## Hf5ZrRu6 in Cmmm, (010) surface, 6.8 Å film
optB88-vdW results
remark: doubtful: it includes the strain energy of another functional's geometry
surface energy σ: 2.55 J/m2

## Zr$_{3}$Pd$_{5}$ in No. 123, cadmium dopant on a palladium site ($\mathrm{Cd_{Pd}}$) (site 2 of 3), site fraction 1/20
HSE06 results
electronic DOS in a window of about ±0.4 eV centered on the Fermi energy: 0.428 states/eV per atom

## Fe2Co3, (0001) film, about 10 Å thick ({111} on the underlying cubic axes), with Ni for the outermost Fe
PBEsol results
magnetization M: 1.29 μB per atom

## In5NP4 in Cm, neutral P vacancy (site 3 of 4), 30-atom cell, from the pure elements
LDA results
remark: doubtful: it includes the strain energy of another functional's geometry
defect formation enthalpy ΔH$_{f}$: 2.34 eV

## FeTa2O6 in C2/m, neutral Ta vacancy, 36-atom cell
vdW-DF-cx results
net spin magnetization integrated over the cell: 19 Bohr magnetons
highest spin moment of any atom: 4.009 Bohr magnetons

## ZrTa3Ir4Si4 in Pm
PBEsol results
electronic DOS in a window of about ±0.4 eV centered on the Fermi energy: 0.412 states/eV per atom

## Fr$_{2}$PdH$_{6}$ in No. 225
PBEsol results
stiffness matrix element C44: 5.07 GPa
Voigt-Reuss-Hill Poisson ratio ν$_{VRH}$: 0.327
longitudinal sound speed in the polycrystalline material: 1.986 km s⁻¹
polycrystalline transverse sound velocity: 1.007 km s⁻¹
elastic Debye temperature θ$_{D}$: 122.9 K

## BaY$_{2}$Ag$_{3}$ in No. 123
HSE06 results
computed electronic band gap: 0.00 eV

## HfPdAgIn in No. 216, (110) facet, 7.0 Å thin film
HSE06 results
computed electronic band gap: 0.00 eV

## MnFeZnAl in No. 47
PBEsol+DMFT results
maximum dynamically screened moment of a d shell in the paramagnetic state: 2.932 Bohr magnetons
largest equal-time local magnetic moment of any d shell: 3.212 Bohr magnetons

## BaBi$_{3}$ in No. 221, (111) facet, 5.8 Å thin film
r2SCAN results
remark: doubtful
electronic DOS in a window of about ±0.2 eV centered on the Fermi energy: 0.368 states/eV per atom

## Cs$_{2}$RbCrF$_{6}$ in No. 225
LDA+U results
remark: doubtful: it includes the strain energy of another functional's geometry
mixing energy relative to Rb$_{3}$CrF$_{6}$ and Cs$_{3}$CrF$_{6}$ in the Fm$\bar{3}$m structure: -38.68 meV per atom

## Sc$_{2}$Mn$_{2}$SiGe in No. 31
HISS results
remark: not the ground state
electronic DOS in a window of about ±0.4 eV centered on the Fermi energy: 0.345 states/eV per atom
spin polarization near the Fermi level: -61.61 %
highest spin moment of any atom: 4.204 Bohr magnetons

## BAl$_{4}$PAs$_{4}$ in No. 8
HSE12s results
computed electronic band gap: 1.18 eV

## In$_{4}$P$_{3}$Sb in No. 1, neutral indium vacancy ($\mathrm{V_{In}}$) (site 1 of 4), pure-element reservoirs, 32-atom supercell
r2SCAN results
defect formation enthalpy ΔH$_{f}$: 2.50 eV

## orthorhombic LuFeO$_{3}$ in No. 62, (001) facet, 10.1 Å thin film
optPBE-vdW results
remark: doubtful
E$_{vac}$ − E$_{F}$: 4.58 eV
observed: LuFeO3 (hexagonal, P63cm): work function = 4.6 eV (film, (001) face, UPS)

## wurtz-stannite Ag$_{2}$ZnSiS$_{4}$, (010) facet, 13.8 Å thin film
HSE06 results
CBM depth below vacuum: 3.22 eV

## PtAg$_{8}$ in No. 139, (001) facet, 6.0 Å thin film
PBEsol results
remark: doubtful
electronic DOS in a window of about ±0.2 eV centered on the Fermi energy: 0.340 states/eV per atom

## In$_{4}$SnTe$_{5}$ in No. 139, (100) facet, 8.8 Å thin film
WC results
electronic DOS in a window of about ±0.2 eV centered on the Fermi energy: 0.472 states/eV per atom

## SrScPd$_{2}$Al in No. 119
MACE-MPA-0 (machine-learned potential) results
volume: 22.1 Å³ per atom

## Ta$_{2}$NiPtSi$_{2}$ in No. 115
SCAN results
computed electronic band gap: 0.00 eV

## C15 ScAl$_{2}$ in No. 227, neutral scandium vacancy ($\mathrm{V_{Sc}}$), 24 atoms per supercell
PBEsol results
electronic DOS in a window of about ±0.4 eV centered on the Fermi energy: 0.501 states/eV per atom

## TmH$_{3}$ (thulium trihydride) in No. 194, (0001) facet, 12.8 Å thin film
PBEsol results
electronic DOS in a window of about ±0.2 eV centered on the Fermi energy: 1.870 states/eV per atom
spin polarization near the Fermi level: -96.16 %
highest spin moment of any atom: 1.668 Bohr magnetons

## Fr$_{2}$HCl in No. 166
r2SCAN results
unit-cell edge length a: 4.830 angstrom
lattice parameter c: 23.96 angstrom

## CaSn$_{2}$Te$_{3}$ in No. 71, (001) facet, 13.4 Å thin film
LDA results
CBM depth below vacuum: 4.72 eV

## Rb$_{2}$ZrClBr$_{5}$ in No. 107, sulfur dopant on a chlorine site ($\mathrm{S_{Cl}}$), site fraction 1/4
LDA results
net spin magnetization integrated over the cell: 1 Bohr magnetons
highest spin moment of any atom: 0.703 Bohr magnetons

## Fe$_{4}$Ni$_{5}$, slab model of the (100) surface, approx. thickness: 11 Å, orientation: {110} (parent cubic basis), substitution: Co for outermost Fe
PBEsol results
magnetization M: 1.49 μB per atom

## MoPd$_{5}$ in No. 65, (010) facet, 11.6 Å thin film
MS-B86bl results
E$_{vac}$ − E$_{F}$: 4.40 eV

## SrLa3Rh8 in R3m, neutral Sr-on-La antisite (next to 1 La, 12 Rh and 3 Sr), 36-atom cell, from the pure elements
PBEsol results
defect formation enthalpy ΔH$_{f}$: 1.30 eV

## Sc$_{2}$GaAlN$_{4}$ in No. 12
LDA results
remark: doubtful: it includes the strain energy of another functional's geometry
E$_{f}$: -1.60 eV atom⁻¹

## SrLa$_{2}$ in No. 164, (10$\bar{1}$0) facet, 13.1 Å thin film
HSE06 results
computed electronic band gap: 0.00 eV

## TiAgCuAl$_{9}$ in No. 99
r2SCAN results
unit-cell edge length a: 3.917 angstrom
lattice parameter c: 12.21 angstrom